SevenNet-l3i5 (machine-learned potential) gives LaY3 (space group P-6m2, hexagonal) an energy of formation of 0.01 eV per atom.
r²SCAN predicts that Hf2GeTiO8 (space group Cmm2, orthorhombic) (using the Hf2ZrTiO8 cell parameters) has a mean electronic relative permittivity of 4.968 and a long-wavelength refractive index (mean over directions) of 2.229.
DD-RSH-CAM gives Rb2K3AgO2Te (space group Pmm2) (+3% biaxial strain in the (100) plane, other dimensions held) a calculated smallest direct gap of 3.661 eV.
LAK predicts that L12 Mn3Ge (space group Pm-3m) (remark: doubtful) has a volume of 16.0 Å³ per atom.
PET-OMat-S (machine-learned potential) predicts that TaPd2 (space group Immm, orthorhombic) (biaxial ε∥ = +1.2%, (001) plane) has a lowest optical phonon at the zone centre (negative if imaginary) of 111.1 cm⁻¹.
Experimentally, unstrained KTaO3 (Pm-3m) has a volume of 12.69 Å³/atom (298 K, diffraction). GGA-PBEsol gives cubic KTaO3 (biaxial ε∥ = +0.75%, (110) plane) a volume of 12.8 Å³ per atom.
GLLB-SC predicts that Ca2CN2I2 (space group C2/m, monoclinic) (remark: doubtful) has a hole mass (harmonic mean over directions) of 0.928 m_e.
r²SCAN predicts that La6As2SbBi3 (space group C2/m, monoclinic) (at 3 gigapascals) has a volume of 32.6 Å³ per atom.
GGA-PBEsol gives Mg5S2SeTe2 (space group Cm, monoclinic) a mean electron mass of 0.20 electron masses.
r2SCAN+rVV10 predicts that Ti4Mo (space group I4/m, tetragonal) has a density of states within about 0.2 eV of the Fermi level of 1.494 states/eV per atom.
Stillinger-Weber (force field) gives Cd3HgSTe3 (space group P3m1, trigonal) a bulk modulus of 47 GPa.
HSE predicts that AgF (space group P63/mmc, hexagonal) (remark: doubtful: it relaxed to a cell whose proportions differ from the given one's by over 8%) has a lowest optical phonon at the zone centre (negative if imaginary) of 59.64 cm⁻¹.
r²SCAN predicts that ScGa2AlN4 (space group P3m1, trigonal) (biaxial ε∥ = -1.5%, (0001) plane) has an energy relative to the unstrained cell of 6.389 meV/atom and a mean in-plane stress, positive in tension of -5.773 GPa.
EAM (force field) gives MoCo2NiAl2 (space group I4mm, tetragonal) a volume of 13.8 Å³ per atom.
TPSSh predicts that BeCd3Te4 (space group I-42m, tetragonal) has a volume of 31.8 Å³ per atom.
r²SCAN gives NaBC (space group P63/mmc) (-1.5% biaxial strain in the (0001) plane) (remark: without LO-TO splitting) a top optical phonon of 1140 cm⁻¹.